| Formula | Symmetry | lab value | Theory | Volume [Å³/atom] |
|---|---|---|---|---|
| rock-salt PbTe | Fm-3m | volume 33.61 Å³/atom (298 K, diffraction) | LDA | 32 |
| InTe | Fm$\bar{3}$m | volume 29.22 Å³/atom (diffraction) | MACE-MPA-0 (machine-learned potential) | 31 |
| LiCo$_{3}$Fe$_{3}$Ge$_{4}$ | R3m | - | PET-OMat-S (machine-learned potential) | 13 |
| ZrTiSi$_{4}$ | Pmmn | - | LDA | 15 |
| Si$_{4}$GeC$_{2}$Sn | Cm | - | MACE-MPA-0 (machine-learned potential) | 17 |
| Ti$_{2}$HfCN$_{2}$ | Imm2 | - | PET-OMat-S (machine-learned potential) | 11 |
| SrPb$_{2}$Al$_{3}$Ge$_{3}$H$_{3}$ | R3 | - | PBEsol | 19 |
| Ga$_{3}$AsP$_{2}$O$_{12}$ | C2 | - | PBEsol | 13 |